Calculated properties

sodium calcium tantalum nitride (NaCaTa2N4) (R-3m) by r²SCAN+rVV10 → volume 11.8 Å³ per atom
sodium zinc aluminum oxide (NaZn2AlO4) (I-42m) by r2SCAN → density 4.33 g/cm³, energy above competing phases 42 meV/atom, cohesive energy 4.56 eV/atom
NaIBr2 (R-3m) by r²SCAN+rVV10 → energy of formation -0.89 eV per atom
α-NaAsF6 by a symmetry test for piezoelectricity → size of the longitudinal piezoelectric coefficient d along c 0.0 pC/N, largest coupling of a longitudinal thickness vibration 0.0 %, largest longitudinal piezoelectric strain coefficient 0.0 pC/N, largest longitudinal piezoelectric stress coefficient 0.00 C/m², largest transverse coefficient e31,f of a clamped film 0.00 C/m², largest longitudinal piezoelectric voltage coefficient 0 mV m/N
intermetallic Cs2Au3Hg (Pmma) by r²SCAN+rVV10 → net moment 0.00 μB per atom
Be7NbO9F (P2) by at 0 K, r²SCAN → largest clamped Pockels coefficient r 34.73 pm/V, clamped n³r in the best direction 272.0 pm/V, largest clamped n³r over the permittivity along the field 15.99 pm/V
GaSeI (Pmn21) by DD-r²SCANH with spin-orbit coupling → theoretical band gap 2.39 eV
K4CaBi2 (R-3m) by r2SCAN → electronic permittivity 8.31
KMoO3F (P21/m) by HSE06, of the electrons alone, at long wavelengths → birefringence 0.243, refractive index 1.674
Ca3AsN (Pnma) by r2SCAN → energy of formation -1.30 eV per atom
silver niobium molybdenum oxide (AgNbMoO6) (P-421m) by PBE0 → theoretical least direct gap 4.27 eV, density 5.66 g/cm³
shandite-type Rh3Pb2S2 by PBEsol → coherence length without defects 880 nm, product of λ and the phonons' mean square energy 183 meV², London penetration depth without defects 79 nm, logarithmic mean energy of the phonons that couple 14.6 meV
calcium platinum silicide (Ca2Pt3Si) (R-3m) by r2SCAN → spin polarisation of the current, negative for the minority spin 0.0 %, lowest plasma frequency of any direction 3.99 eV, highest plasma frequency of any direction 6.38 eV, resistivity times mean free path 13.7 10⁻¹⁶ Ω m², resistivity times mean free path, along the best axis 8.6 10⁻¹⁶ Ω m², resistivity times mean free path, along the worst axis 19.4 10⁻¹⁶ Ω m²
strontium nickel antimonide (SrNiSb) (P-6m2) by linear response in PBEsol → electron-phonon coupling λ 0.30
intermetallic RbAu5 (P6/mmm) by r²SCAN+rVV10 → volume 21.5 Å³ per atom [lab value: volume 21.30 Å³/atom (diffraction)]
lithium vanadium gold hydride (Li2V8Au3H7) (I4mm) by r2SCAN → net moment 0.00 μB per atom
Zn2(NH2)F3 (Cm) by r²SCAN+rVV10 → largest coupling of a longitudinal thickness vibration 11.4 %, largest longitudinal piezoelectric strain coefficient 28.9 pC/N, largest longitudinal piezoelectric stress coefficient 0.59 C/m², largest transverse coefficient e31,f of a clamped film 0.58 C/m², largest longitudinal piezoelectric voltage coefficient 477.5 mV m/N, largest harvesting figure e31,f²/ε 6.4 GPa
rubidium lithium actinium fluoride (RbLi2AcF6) (P4/mmm) by PBEsol, of the electrons alone → refractive index 1.614, birefringence 0.022
intermetallic CaNiPt2Al2 (Cmmm) by r2SCAN → density 9.06 g/cm³, energy above competing phases 36 meV/atom, cohesive energy 5.16 eV/atom, states at Fermi level 0.26 per eV per atom
lithium copper silicide (Li5Cu2Si2) (P-3m1) by r2SCAN → volume 13.4 Å³ per atom
scandium actinium oxide (ScAcO3) (R-3c) by an independent-particle absorption spectrum (r²SCAN, shifted to HSE06's gap) → photon energy at which absorption reaches 1 per μm 6.00 eV, electronic permittivity by independent particles 4.18, spread of the onset of absorption between polarisations 0.06 eV, absorption coefficient at 589 nm 0.00 per μm, birefringence at 589 nm 0.044, theoretical height of the onset of absorption above the band gap 0.26 eV
Mg3W4Se8Br6 (P312) by r²SCAN+rVV10 → volume 24.2 Å³ per atom
Si6IBr2 (C2/m) by r²SCAN+D4 → energy of formation -0.26 eV per atom
zirconium selenide (ZrSe2) (P-3m1) by AMSET (r²SCAN's bands fitted to HSE06's, with spin-orbit coupling) → mobility with 10¹⁹ electrons per cm³ at 300 K by AMSET 71 cm²/(V s), rate at which polar phonons scatter electrons in the pure crystal at 300 K 78.5 per ps, share of polar phonons in the pure crystal's scattering of electrons at 300 K 96 %
intermetallic Au3InBi2 (P3m1) by r2SCAN → net moment 0.00 μB per atom
NaLiGa2S4 (I-4) by r²SCAN+rVV10 → net moment 0.00 μB per atom
intermetallic Zr2RhIrBi2 (I-42d) by HSE06 → theoretical least direct gap 1.42 eV
silver selenide (Ag2Se) (P4/nmm) by r2SCAN → mean electron mass 0.24 electron masses [lab value: Ag2Se (P212121): electron mass 0.19 m_e (in equilibrium with silver)]
calcium copper silicide (CaCu2Si2) (I4/mmm) by PBEsol, at 300 K with vibrations → volume at 300 K with vibrations by PBEsol 15.98 Å³ per atom [lab value: volume 16.32 Å³/atom (diffraction)]
copper antimonide (CuSb2) (Pa-3), wavelength: 633, thickness: 10 by PBEsol, for the best-conducting or the mean polarisation → energy of the lowest plasmon for the best-conducting or the mean polarisation 15.74 eV
As2S3 (Cmc21) by r²SCAN+rVV10 → density 3.26 g/cm³, cohesive energy 3.23 eV/atom [lab value: As2S3 (orpiment, P21/c): density 3.49 g/cm³ (specific gravity); As2S3 (phase not stated): cohesive energy 3.32 eV per atom (heats of formation)]
thorium tin telluride (ThSnTe) (P4/nmm) by r2SCAN → energy of formation -1.13 eV per atom